Relaxed structures from a DFT study of Sc on Al's site in MgAl2O4 (Fd-3m)

They can include metastable forms and reference structures, such as a clean host or a free molecule. Learned potentials proposed many of the starting structures, and made any amorphous part.

A periodic cell (Al23Mg12O48Sc, charge -1, net moment 1 μB), relaxed in HSE06:
84
Lattice="-8.0847 -4.0424 4.0424 -4.0424 4.0424 8.0847 -4.0424 8.0847 -4.0424" pbc="T T T"
Al -3.987 6.122 -1.964
Al -6.065 8.08 -2.011
O -5.941 6.177 -1.916
O -9.934 3.969 -0.133
O -4.168 6.212 -0.057
O -5.985 7.97 -0.1
Al -2.015 2.019 -0.002
Al -8.041 4.042 -0.042
Al -6.061 6.064 -0.001
O -3.927 1.905 0.113
O -6.138 4.158 0.101
O -7.954 5.915 0.057
Mg -7.088 1.013 1.012
Mg -11.155 4.979 0.97
Mg -7.088 9.097 1.016
O -3.935 0.109 1.912
O -2.136 1.909 1.914
O -7.95 4.115 1.85
O -6.182 5.949 1.914
O -8.254 7.868 1.932
O -10.143 1.965 1.981
Al -4.041 2.022 2.021
Al -6.057 4.046 2.011
Al -8.136 6.005 1.964
Al -10.075 0.044 2.051
O -5.946 2.133 2.128
O -4.144 3.935 2.13
O -10.065 6.121 2.061
O -8.166 -0.117 2.16
O -12.257 3.97 2.191
Mg -5.052 -1.013 3.047
Mg -5.055 7.072 3.046
Mg -9.053 3.107 3.072
O -8.306 5.933 3.817
O -8.198 -1.932 3.926
O -4.154 2.137 3.929
O -5.949 3.936 3.93
O -10.191 7.87 3.871
O -9.964 -0.117 3.959
Al -8.082 0.001 4.043
Al -6.065 2.024 4.044
Al -4.041 4.042 4.042
Al -10.16 6.006 3.989
Sc -8.082 8.085 4.043
O -6.2 0.117 4.124
Al -12.167 4.042 4.083
O -7.967 1.933 4.157
O -10.274 4.115 4.175
O -12.067 5.915 4.171
O -5.974 8.299 4.212
O -7.859 10.238 4.267
Mg -11.112 1.013 5.037
Mg -7.089 5.079 5.036
Mg -11.11 9.097 5.037
O -8 0.117 5.925
O -10.21 5.949 5.943
Al -6.092 -0.042 6.032
O -6.174 1.905 5.951
O -3.928 4.149 5.951
O -12.024 4.158 5.986
Al -8.081 2.023 6.059
Al -10.113 4.047 6.068
Al -12.125 6.064 6.063
O -12.226 7.969 6.14
Al -14.137 8.081 6.059
O -9.997 2.133 6.18
O -8.195 3.936 6.175
O -14.04 6.178 6.184
O -5.948 6.181 6.176
O -7.912 8.301 6.153
Mg -9.078 -1.014 7.072
Mg -5.034 3.007 7.091
Mg -9.077 7.073 7.07
O -8.196 2.137 7.971
O -9.996 3.934 7.98
O -12.183 6.211 7.956
Al -10.104 2.021 8.085
Al -8.083 4.042 8.084
Al -14.09 6.121 8.138
O -10.213 0.108 8.189
O -12.012 1.905 8.197
O -6.174 4.149 8.198
O -10.21 1.909 9.989
Al -12.126 2.018 10.109

A periodic cell (Al23Mg12O48Sc, charge +1, net moment 1 μB), relaxed in HSE06 with forces of up to 0.21 eV/Å left:
84
Lattice="-8.0847 -4.0424 4.0424 -4.0424 4.0424 8.0847 -4.0424 8.0847 -4.0424" pbc="T T T"
Al -4.015 6.102 -1.978
O -5.929 6.18 -1.907
O -9.966 3.95 -0.116
O -4.156 6.186 -0.079
O -5.947 7.988 -0.101
Al -2.019 2.019 0.001
Al -8.059 4.048 -0.011
Al -6.058 6.066 0.007
O -3.924 1.906 0.117
O -6.159 4.165 0.112
O -7.964 5.945 0.081
Mg -7.066 1.009 1.017
Mg -11.138 5.026 0.983
Mg -7.077 9.11 0.996
O -3.924 0.104 1.912
O -10.189 1.931 1.929
O -2.13 1.909 1.912
O -7.966 4.138 1.887
O -6.191 5.971 1.921
Al -2.018 0.01 2.022
Al -4.041 2.021 2.021
Al -6.055 4.043 2.021
Al -8.107 6.014 1.97
O -8.268 7.933 2.03
O -8.179 -0.106 2.144
Al -10.057 0.027 2.081
O -5.948 2.136 2.129
O -4.151 3.937 2.133
O -10.016 6.141 2.114
O -12.233 3.952 2.165
Mg -5.054 -1.01 3.02
Mg -9.06 3.039 3.044
Mg -5.003 7.058 3.01
O -8.198 -1.917 3.923
O -4.156 2.132 3.928
O -5.948 3.927 3.932
O -8.237 6.05 3.892
O -10.22 7.908 3.884
O -9.971 -0.107 3.955
Al -8.084 -0.002 4.03
Al -6.06 2.024 4.033
Al -4.038 4.041 4.039
Al -10.097 5.942 4.017
O -6.193 0.104 4.115
Al -12.134 4.013 4.055
Sc -8.008 8.073 4.054
O -7.963 1.913 4.164
O -10.237 4.109 4.156
O -11.995 5.994 4.157
O -6.038 8.235 4.183
O -7.939 10.105 4.193
Mg -11.111 1.004 5.055
Mg -7.055 5.025 5.068
Mg -11.179 9.167 5.112
O -7.982 0.102 5.938
O -12.01 4.184 5.942
O -3.93 4.156 5.948
O -10.191 5.95 5.929
Al -6.107 -0.037 5.962
O -6.162 1.879 5.962
Al -8.082 2.02 6.065
Al -10.093 4.033 6.076
Al -12.109 6.08 6.081
O -7.932 8.235 6.07
O -9.997 2.131 6.179
O -8.189 3.924 6.176
O -14.032 6.168 6.187
O -5.959 6.194 6.167
O -12.232 7.969 6.172
Mg -9.11 -0.998 7.06
Mg -5.059 3.053 7.062
Mg -9.094 7.062 7.104
O -8.199 2.139 7.969
O -9.996 3.936 7.972
O -12.201 6.194 7.972
Al -10.106 2.02 8.085
Al -8.083 4.047 8.088
Al -14.094 6.124 8.111
O -10.213 0.106 8.198
O -12.008 1.907 8.196
O -6.171 4.155 8.196
O -10.21 1.906 9.989
Al -10.108 0.001 10.102
Al -12.124 2.022 10.102

A periodic cell (Al23Mg12O48Sc, charge +2), relaxed in HSE06 with forces of up to 0.25 eV/Å left:
84
Lattice="-8.0847 -4.0424 4.0424 -4.0424 4.0424 8.0847 -4.0424 8.0847 -4.0424" pbc="T T T"
Al -4.002 6.131 -1.973
Al -6.057 8.056 -2.02
O -5.905 6.137 -1.92
O -9.979 4 -0.107
O -4.117 6.178 -0.088
O -5.925 7.928 -0.125
Al -8.074 4.042 -0.01
Al -6.04 6.019 -0.004
Al -2.022 1.984 0.06
O -6.186 4.109 0.105
O -3.918 1.89 0.151
O -7.938 5.977 0.162
Mg -6.903 9.207 0.894
Mg -7.111 1.014 1.012
Mg -11.106 5.094 1.012
O -10.163 1.806 1.818
O -3.924 0.07 1.929
O -7.977 4.084 1.896
O -6.127 5.826 1.905
O -2.135 1.868 1.956
Al -6.047 3.962 2.023
O -8.247 -0.093 2.149
Al -4.044 1.978 2.052
O -12.196 3.946 2.143
Al -8.003 5.929 2.052
O -9.901 6.277 2.079
O -5.956 2.081 2.153
O -4.153 3.888 2.16
Al -10.104 0.009 2.293
O -7.458 8.013 2.364
Mg -4.935 6.961 2.861
Mg -9.095 2.99 3.023
Mg -5.052 -1.015 3.07
O -6.408 8.153 3.413
O -8.212 -1.902 3.939
O -8.25 6.053 3.909
O -10.203 7.954 3.855
O -4.165 2.106 3.963
O -5.959 3.897 3.954
Al -12.124 4.042 4.04
Al -10.152 5.995 4.003
O -9.986 -0.122 4.061
Al -8.098 0 4.058
Al -6.065 2.006 4.067
Al -4.06 4.042 4.062
O -10.227 4.138 4.112
O -12.037 5.948 4.119
O -6.189 0.092 4.206
O -7.98 1.901 4.171
Sc -8.289 8.084 4.248
O -7.949 10.115 4.21
Mg -11.14 0.997 5.116
Mg -7.061 5.029 5.067
Mg -11.19 9.161 5.069
O -8.101 0.121 5.946
O -12 4.199 5.926
O -10.206 5.989 5.907
O -6.176 1.849 5.993
O -3.952 4.187 5.96
Al -12.122 6.106 6.042
Al -6.334 -0.009 6.063
Al -8.143 2.058 6.065
Al -10.106 4.071 6.058
O -14.032 6.3 6.129
O -10.039 2.174 6.179
O -8.203 3.941 6.178
O -5.99 6.235 6.178
O -12.231 8.017 6.187
O -7.897 8.215 6.162
Mg -9.157 -0.998 7.1
Mg -5.065 3.055 7.063
Mg -9.11 7.007 7.149
O -12.288 6.149 7.94
O -8.234 2.152 7.961
O -10.012 3.972 7.968
Al -14.178 6.199 8.004
Al -10.136 2.064 8.088
Al -8.1 4.042 8.102
O -10.243 0.154 8.197
O -12.046 1.936 8.209
O -6.177 4.142 8.204
O -10.236 1.96 9.999
Al -10.106 0.08 10.091
Al -12.149 2.035 10.108

A periodic cell (Al23Mg12O48Sc, charge -2, net moment 2 μB), relaxed in HSE06 with forces of up to 0.13 eV/Å left:
84
Lattice="-8.0847 -4.0424 4.0424 -4.0424 4.0424 8.0847 -4.0424 8.0847 -4.0424" pbc="T T T"
Al -3.973 6.135 -1.982
O -5.944 6.179 -1.938
O -9.949 3.971 -0.156
Al -8.029 4.027 -0.086
O -4.196 6.221 -0.071
O -6.019 7.964 -0.116
Al -1.999 2.035 0.011
O -6.12 4.122 0.023
O -7.96 5.903 0.026
Al -6.061 6.035 -0.038
O -3.917 1.917 0.117
Mg -7.107 1.036 0.994
Mg -11.159 4.963 0.969
Mg -7.104 9.079 1.035
O -7.924 4.079 1.773
O -6.174 5.904 1.834
O -3.942 0.116 1.907
O -2.138 1.913 1.919
Al -8.135 5.978 1.938
Al -2.035 -0.005 2.026
Al -4.04 2.028 2.017
O -10.121 2.074 2.008
Al -6.049 4.031 1.966
O -10.11 6.133 2.026
O -8.247 7.849 1.976
Al -10.11 8.028 2.015
Al -10.019 0.12 2.109
O -5.936 2.128 2.125
O -4.14 3.936 2.123
O -8.123 -0.089 2.203
O -12.282 3.972 2.18
Mg -5.058 -1.004 3.043
Mg -9.011 3.217 3.115
Mg -5.183 7.037 3.11
O -8.425 5.689 3.707
O -4.149 2.142 3.935
O -5.95 3.94 3.925
O -10.132 7.859 3.881
O -8.172 -1.916 3.953
O -9.924 -0.088 4.003
Al -4.052 4.06 4.039
Al -10.192 5.981 3.985
Al -8.052 0.015 4.074
O -6.177 0.137 4.146
Al -6.058 2.043 4.054
Al -12.21 4.027 4.098
Sc -7.961 7.862 4.147
O -7.952 1.956 4.176
O -10.354 4.078 4.202
O -12.098 5.909 4.165
O -7.887 10.17 4.24
O -5.891 8.383 4.305
Mg -11.131 1.04 5.022
Mg -7.093 5.185 5.023
Mg -11.09 9.08 5.019
O -10.281 5.91 5.942
O -7.978 0.139 5.952
O -6.145 1.901 5.976
O -12.101 4.127 6.008
O -3.925 4.16 5.951
Al -8.068 2.047 6.068
Al -10.157 4.034 6.075
Al -12.163 6.037 6.062
O -12.242 7.964 6.104
O -9.998 2.13 6.188
O -8.198 3.944 6.173
O -14.065 6.182 6.179
O -5.893 6.202 6.238
O -7.825 8.374 6.228
Mg -9.018 7.038 6.95
Mg -9.085 -1.004 7.064
Mg -5.028 3.031 7.097
O -12.193 6.222 7.929
O -8.191 2.144 7.976
O -10 3.939 7.984
Al -10.109 2.03 8.084
Al -8.084 4.06 8.071
O -10.219 0.116 8.181
O -12.008 1.919 8.206
O -6.173 4.158 8.201
Al -14.109 6.14 8.151
O -10.208 1.916 9.988
Al -10.099 -0.002 10.087
Al -12.117 2.037 10.125

A periodic cell (Al23Mg12O48Sc, charge +2), relaxed in DD-RSH-CAM with forces of up to 0.13 eV/Å left:
84
Lattice="-8.0847 -4.0424 4.0424 -4.0424 4.0424 8.0847 -4.0424 8.0847 -4.0424" pbc="T T T"
Al -4.007 6.129 -1.976
Al -6.061 8.059 -2.016
O -5.907 6.145 -1.916
O -9.972 3.999 -0.112
O -4.122 6.181 -0.095
O -5.917 7.932 -0.129
Al -8.068 4.042 -0.016
Al -6.042 6.023 -0.006
Al -2.026 1.981 0.064
O -6.185 4.113 0.107
O -3.919 1.887 0.157
O -7.935 5.969 0.162
Mg -6.89 9.215 0.895
Mg -7.113 1.013 1.016
Mg -11.111 5.088 1.004
O -10.164 1.804 1.823
O -3.925 0.077 1.929
O -7.971 4.086 1.888
O -6.134 5.819 1.899
O -2.141 1.867 1.953
Al -6.044 3.963 2.022
Al -8.006 5.915 2.045
Al -4.046 1.98 2.054
O -12.2 3.938 2.146
O -9.907 6.28 2.081
O -8.254 -0.096 2.163
O -5.953 2.088 2.159
O -4.156 3.888 2.164
Al -10.105 0.009 2.307
O -7.428 8.016 2.36
Mg -4.936 6.953 2.848
Mg -9.087 2.997 3.027
Mg -5.057 -1.014 3.072
O -6.403 8.149 3.384
O -10.187 7.956 3.847
O -8.221 -1.899 3.94
O -8.25 6.051 3.897
O -4.164 2.108 3.96
O -5.955 3.892 3.953
Al -12.12 4.042 4.036
Al -10.149 5.997 4.009
O -9.987 -0.123 4.06
Al -8.103 0 4.064
Al -6.066 2.005 4.07
Al -4.061 4.042 4.063
O -10.23 4.146 4.116
O -12.03 5.945 4.123
O -6.203 0.094 4.212
O -7.981 1.898 4.18
Sc -8.267 8.084 4.226
O -7.937 10.117 4.21
Mg -11.14 1 5.118
Mg -7.066 5.024 5.07
Mg -11.19 9.156 5.067
O -8.101 0.122 5.947
O -11.996 4.194 5.919
O -10.211 5.981 5.909
O -6.186 1.845 5.992
O -3.951 4.192 5.957
Al -12.121 6.103 6.044
Al -6.348 -0.01 6.063
Al -8.147 2.061 6.07
Al -10.109 4.067 6.062
O -14.026 6.307 6.135
O -7.889 8.213 6.146
O -10.036 2.175 6.185
O -8.211 3.936 6.185
O -5.989 6.239 6.187
O -12.233 8.013 6.186
Mg -9.159 -1.001 7.1
Mg -5.069 3.06 7.068
Mg -9.108 7.012 7.149
O -12.288 6.157 7.937
O -8.24 2.154 7.963
O -10.013 3.965 7.969
Al -14.17 6.213 8.007
Al -10.137 2.061 8.09
Al -8.105 4.042 8.106
O -10.247 0.153 8.2
O -12.043 1.933 8.207
O -6.183 4.148 8.213
O -10.241 1.953 9.997
Al -10.106 0.079 10.088
Al -12.152 2.036 10.109

A periodic cell (Al23Mg12O48Sc), relaxed in DD-RSH-CAM with forces of up to 0.11 eV/Å left:
84
Lattice="-8.0847 -4.0424 4.0424 -4.0424 4.0424 8.0847 -4.0424 8.0847 -4.0424" pbc="T T T"
Al -4.01 6.109 -1.978
O -5.934 6.173 -1.912
O -9.963 3.946 -0.123
O -4.162 6.199 -0.086
O -5.96 7.963 -0.117
Al -2.02 2.022 0.003
Al -8.063 4.042 -0.02
Al -6.062 6.065 0.003
O -3.926 1.905 0.117
O -6.163 4.165 0.113
O -7.962 5.928 0.083
Mg -7.074 1.012 1.012
Mg -11.138 5.019 0.988
Mg -7.069 9.102 0.984
O -3.929 0.108 1.91
O -10.186 1.94 1.94
O -2.135 1.908 1.91
O -7.961 4.139 1.879
O -6.189 5.955 1.916
Al -2.023 0.001 2.02
Al -4.039 2.019 2.02
Al -6.06 4.044 2.018
Al -8.113 6.021 1.975
O -8.243 7.924 1.999
Al -10.061 0.031 2.063
O -5.942 2.137 2.132
O -4.153 3.93 2.134
O -10.021 6.142 2.102
O -8.176 -0.112 2.155
O -12.249 3.947 2.164
Mg -5.055 -1.012 3.036
Mg -5.026 7.068 3.03
Mg -9.07 3.064 3.055
O -8.204 -1.921 3.922
O -9.971 -0.112 3.948
O -4.155 2.141 3.922
O -5.942 3.924 3.927
O -8.244 6.041 3.881
O -10.124 7.923 3.883
Al -8.084 -0.002 4.041
Al -6.06 2.019 4.039
Al -4.037 4.044 4.039
Al -10.15 6.019 4.011
Sc -8.082 8.086 4.041
O -6.198 0.113 4.138
Al -12.144 4.043 4.062
O -7.961 1.919 4.164
O -10.245 4.137 4.164
O -12.042 5.929 4.164
O -6.04 8.246 4.204
O -7.922 10.128 4.202
Mg -11.114 1.012 5.051
Mg -7.067 5.027 5.058
Mg -11.139 9.103 5.055
O -7.987 0.114 5.926
O -3.925 4.16 5.945
O -10.211 5.955 5.934
Al -6.102 -0.034 6.023
O -6.17 1.893 5.954
O -12.01 4.164 5.963
Al -8.084 2.021 6.066
Al -10.107 4.042 6.066
Al -12.126 6.063 6.064
O -7.92 8.248 6.086
O -9.992 2.136 6.181
O -8.198 3.926 6.183
O -14.04 6.173 6.191
O -5.955 6.189 6.172
O -12.239 7.963 6.164
Mg -9.088 -1.01 7.071
Mg -5.056 3.056 7.068
Mg -9.096 7.068 7.098
O -8.202 2.14 7.97
O -9.989 3.933 7.972
O -12.209 6.199 7.964
Al -10.105 2.021 8.085
Al -8.083 4.043 8.089
Al -14.101 6.107 8.114
O -10.216 0.11 8.197
O -12.006 1.904 8.2
O -6.178 4.159 8.197
O -10.216 1.907 9.988
Al -10.101 0.001 10.103
Al -12.124 2.023 10.105

A periodic cell (Al23Mg12O48Sc, charge -1, net moment 1 μB), relaxed in DD-RSH-CAM:
84
Lattice="-8.0847 -4.0424 4.0424 -4.0424 4.0424 8.0847 -4.0424 8.0847 -4.0424" pbc="T T T"
Al -3.987 6.122 -1.965
Al -6.064 8.078 -2.012
O -5.941 6.178 -1.915
O -9.933 3.964 -0.136
O -4.171 6.217 -0.062
O -5.979 7.965 -0.106
Al -2.016 2.02 -0.003
Al -8.045 4.042 -0.038
Al -6.061 6.064 -0.001
O -3.924 1.901 0.118
O -6.145 4.163 0.107
O -7.951 5.909 0.062
Mg -7.089 1.014 1.012
Mg -11.154 4.981 0.97
Mg -7.09 9.09 1.005
O -7.947 4.12 1.849
O -3.932 0.112 1.909
O -2.14 1.904 1.911
O -6.183 5.948 1.913
O -8.261 7.862 1.923
O -10.145 1.965 1.979
Al -4.041 2.022 2.021
Al -6.058 4.048 2.012
Al -8.137 6.005 1.965
Al -10.073 0.048 2.052
O -5.942 2.137 2.131
O -4.148 3.931 2.132
O -10.063 6.121 2.063
O -8.169 -0.121 2.166
O -12.26 3.965 2.192
Mg -5.052 -1.014 3.048
Mg -5.045 7.079 3.048
Mg -9.054 3.105 3.071
O -8.311 5.928 3.813
O -8.204 -1.931 3.921
O -4.157 2.141 3.925
O -5.944 3.931 3.926
O -10.198 7.864 3.864
O -9.958 -0.12 3.957
Al -8.082 0.001 4.043
Al -6.065 2.023 4.045
Al -4.04 4.042 4.041
Al -10.159 6.006 3.988
Sc -8.082 8.085 4.042
O -6.206 0.12 4.126
Al -12.163 4.042 4.08
O -7.962 1.933 4.163
O -10.275 4.121 4.178
O -12.062 5.91 4.174
O -5.967 8.305 4.219
O -7.855 10.243 4.272
Mg -11.112 1.014 5.036
Mg -7.093 5.07 5.032
Mg -11.121 9.09 5.036
O -7.998 0.12 5.919
O -3.924 4.154 5.945
O -10.211 5.948 5.942
Al -6.093 -0.047 6.031
O -6.174 1.902 5.951
O -12.018 4.163 5.98
Al -8.08 2.022 6.06
Al -10.112 4.049 6.067
Al -12.125 6.064 6.063
O -12.232 7.964 6.146
Al -14.138 8.079 6.06
O -9.993 2.138 6.183
O -8.199 3.931 6.181
O -14.039 6.179 6.185
O -5.948 6.184 6.176
O -7.905 8.308 6.161
Mg -9.077 -1.015 7.072
Mg -5.03 3.015 7.095
Mg -9.076 7.08 7.08
O -8.2 2.141 7.968
O -9.993 3.931 7.977
O -12.188 6.217 7.953
Al -10.104 2.021 8.085
Al -8.084 4.042 8.085
Al -14.091 6.121 8.139
O -10.215 0.112 8.192
O -12.008 1.901 8.2
O -6.18 4.154 8.202
O -10.214 1.905 9.986
Al -12.127 2.019 10.108

A periodic cell (Al23Mg12O48Sc, charge +1, net moment 1 μB), relaxed in DD-RSH-CAM with forces of up to 0.15 eV/Å left:
84
Lattice="-8.0847 -4.0424 4.0424 -4.0424 4.0424 8.0847 -4.0424 8.0847 -4.0424" pbc="T T T"
Al -4.012 6.102 -1.978
O -5.928 6.183 -1.902
O -9.967 3.944 -0.112
O -4.162 6.191 -0.082
O -5.949 7.978 -0.106
Al -2.016 2.018 0.001
Al -8.063 4.045 -0.011
Al -6.059 6.071 0.01
O -3.92 1.904 0.12
O -6.166 4.175 0.117
O -7.967 5.941 0.08
Mg -7.068 1.008 1.012
Mg -11.136 5.031 0.995
Mg -7.074 9.112 0.986
O -3.921 0.106 1.903
O -10.187 1.925 1.928
O -2.135 1.905 1.908
O -7.967 4.145 1.886
O -6.201 5.97 1.921
Al -2.016 0.011 2.025
Al -4.042 2.024 2.02
Al -6.056 4.046 2.02
Al -8.115 6.014 1.964
O -8.274 7.935 2.022
Al -10.048 0.027 2.084
O -5.948 2.143 2.128
O -4.155 3.937 2.133
O -10.021 6.168 2.127
O -8.177 -0.111 2.156
O -12.238 3.943 2.165
Mg -5.057 -1.007 3.015
Mg -9.06 3.031 3.042
Mg -4.989 7.051 3.012
O -8.198 -1.917 3.922
O -4.161 2.136 3.92
O -5.947 3.93 3.925
O -8.268 6.056 3.889
O -10.269 7.95 3.901
O -9.965 -0.11 3.951
Al -8.084 -0.005 4.035
Al -6.061 2.035 4.026
Al -4.036 4.04 4.037
Al -10.122 5.91 4.024
Sc -7.945 8.071 4.038
O -6.193 0.112 4.106
Al -12.142 4.024 4.059
O -7.958 1.906 4.165
O -10.236 4.097 4.157
O -11.993 5.963 4.154
O -6.005 8.236 4.191
O -7.932 10.105 4.196
Mg -11.109 1.008 5.055
Mg -7.065 5.025 5.066
Mg -11.231 9.212 5.163
Al -6.091 -0.02 5.925
O -7.959 0.102 5.944
O -6.161 1.883 5.948
O -12.003 4.168 5.947
O -3.924 4.158 5.943
O -10.193 5.943 5.927
Al -8.077 2.021 6.063
Al -10.097 4.028 6.077
Al -12.11 6.064 6.067
Al -14.152 8.079 6.063
O -7.928 8.237 6.068
O -9.988 2.129 6.183
O -8.193 3.919 6.179
O -14.03 6.17 6.193
O -5.952 6.195 6.17
O -12.241 7.96 6.177
Mg -9.099 -1.014 7.066
Mg -5.056 3.055 7.063
Mg -9.096 7.064 7.105
O -8.205 2.145 7.965
O -9.994 3.93 7.968
O -12.202 6.202 7.968
Al -10.105 2.017 8.083
Al -8.086 4.05 8.083
Al -14.084 6.124 8.113
O -10.213 0.104 8.201
O -11.998 1.898 8.203
O -6.177 4.159 8.2
O -10.208 1.898 9.984
Al -12.12 2.019 10.105

A periodic cell (Al23Mg12O48Sc, charge -2), relaxed in DD-RSH-CAM:
84
Lattice="-8.0847 -4.0424 4.0424 -4.0424 4.0424 8.0847 -4.0424 8.0847 -4.0424" pbc="T T T"
Al -3.964 6.137 -1.952
Al -6.066 8.081 -1.996
O -5.94 6.203 -1.888
O -9.906 3.977 -0.151
Al -8.015 4.045 -0.059
O -4.168 6.222 -0.054
O -5.989 7.975 -0.086
Al -2.001 2.016 0
Al -6.053 6.063 -0.002
O -3.914 1.906 0.114
O -6.118 4.151 0.083
O -7.94 5.906 0.052
Mg -7.079 1.019 1.009
Mg -11.16 4.944 0.956
Mg -7.101 9.081 1.073
O -7.924 4.111 1.832
O -3.931 0.119 1.908
O -2.134 1.905 1.911
O -6.166 5.921 1.883
Al -8.142 5.99 1.95
O -8.321 7.833 1.906
O -10.115 2.019 2.009
Al -4.032 2.022 2.022
Al -6.041 4.045 1.995
O -10.079 6.072 2.033
Al -10.033 0.084 2.082
O -5.931 2.138 2.132
O -4.133 3.925 2.134
O -8.142 -0.117 2.181
O -12.267 3.973 2.208
Mg -5.042 -1.017 3.045
Mg -9.03 3.144 3.088
Mg -5.117 7.089 3.077
O -8.342 5.901 3.787
O -10.219 7.819 3.794
O -8.187 -1.935 3.931
O -4.149 2.137 3.931
O -5.939 3.936 3.92
O -9.938 -0.117 3.974
Al -8.073 0.001 4.044
Al -6.061 2.029 4.045
Al -4.035 4.044 4.045
Al -10.174 5.985 3.972
Sc -8.066 8.076 4.046
O -6.209 0.12 4.114
Al -12.177 4.04 4.101
O -7.96 1.938 4.157
O -10.289 4.107 4.194
O -12.07 5.901 4.177
O -5.921 8.356 4.295
O -7.815 10.259 4.291
Mg -11.108 1.02 5.04
Mg -7.084 5.11 5.029
Mg -11.037 9.079 5.01
O -8.005 0.12 5.907
O -6.188 1.909 5.929
O -3.909 4.15 5.95
O -10.231 5.924 5.95
Al -6.114 -0.081 6.005
O -12.035 4.15 6.001
Al -8.072 2.03 6.056
Al -10.123 4.046 6.076
Al -12.118 6.062 6.064
O -12.202 7.976 6.126
Al -14.112 8.082 6.051
O -9.984 2.139 6.187
O -8.197 3.938 6.177
O -14.005 6.204 6.178
O -5.915 6.177 6.203
O -7.826 8.34 6.184
Mg -9.046 7.086 7.011
Mg -9.072 -1.017 7.075
Mg -5.023 2.984 7.096
O -12.166 6.228 7.95
O -8.186 2.136 7.967
O -9.982 3.926 7.984
Al -10.096 2.022 8.085
Al -8.072 4.043 8.081
O -10.209 0.118 8.186
O -12.004 1.907 8.203
O -6.168 4.15 8.208
Al -14.062 6.143 8.156
O -10.206 1.905 9.984
Al -12.118 2.016 10.115

A periodic cell (Al23Mg12O48Sc, charge -2, net moment 2 μB), relaxed in DD-RSH-CAM with forces of up to 0.18 eV/Å left:
84
Lattice="-8.0847 -4.0424 4.0424 -4.0424 4.0424 8.0847 -4.0424 8.0847 -4.0424" pbc="T T T"
Al -3.969 6.138 -1.978
Al -6.069 8.079 -2.014
O -5.931 6.182 -1.938
O -9.933 3.975 -0.159
Al -8.02 4.029 -0.08
O -4.19 6.225 -0.066
O -6.009 7.959 -0.119
Al -1.99 2.033 0.01
O -6.11 4.131 0.031
O -7.946 5.902 0.026
Al -6.052 6.036 -0.035
O -3.904 1.912 0.121
Mg -7.094 1.036 0.995
Mg -11.149 4.964 0.971
Mg -7.097 9.074 1.032
O -7.912 4.08 1.772
O -6.172 5.902 1.837
O -3.929 0.119 1.902
O -2.133 1.909 1.915
Al -8.123 5.978 1.936
Al -4.031 2.028 2.016
O -10.119 2.069 2.004
Al -6.041 4.033 1.968
O -10.102 6.142 2.023
O -8.255 7.845 1.971
Al -10.11 8.028 2.008
Al -10.009 0.117 2.109
O -5.922 2.133 2.127
O -4.134 3.932 2.131
O -8.119 -0.091 2.207
O -12.277 3.971 2.186
Mg -5.049 -1.003 3.043
Mg -9.01 3.21 3.108
Mg -5.168 7.047 3.116
O -8.431 5.708 3.693
O -4.144 2.143 3.931
O -5.937 3.935 3.923
O -10.132 7.849 3.867
O -8.168 -1.918 3.951
O -9.912 -0.091 3.999
Al -4.045 4.058 4.042
Al -10.188 5.975 3.989
Al -8.047 0.017 4.071
O -6.178 0.141 4.145
Al -6.049 2.044 4.053
Al -12.198 4.027 4.096
Sc -7.956 7.872 4.143
O -7.937 1.961 4.181
O -10.347 4.075 4.207
O -12.094 5.903 4.173
O -7.868 10.172 4.247
Mg -11.122 1.037 5.026
Mg -7.093 5.18 5.015
Mg -11.086 9.075 5.019
O -7.972 0.141 5.942
O -10.27 5.908 5.937
O -6.143 1.902 5.973
O -12.086 4.134 6.007
O -3.911 4.159 5.951
Al -14.131 8.082 6.048
Al -8.063 2.045 6.068
Al -10.149 4.034 6.074
Al -12.15 6.038 6.065
O -12.235 7.96 6.109
O -9.989 2.134 6.194
O -8.193 3.938 6.178
O -14.055 6.184 6.189
O -5.877 6.197 6.243
O -7.808 8.387 6.226
Mg -9.003 7.048 6.959
Mg -9.077 -1.005 7.067
Mg -5.018 3.034 7.098
O -12.177 6.23 7.925
O -8.187 2.143 7.973
O -9.986 3.934 7.98
Al -10.102 2.03 8.086
Al -8.074 4.057 8.071
O -10.214 0.119 8.188
O -11.995 1.915 8.212
O -6.166 4.158 8.206
Al -14.091 6.147 8.152
O -13.969 4.357 8.358
O -10.201 1.911 9.985
Al -12.108 2.035 10.127
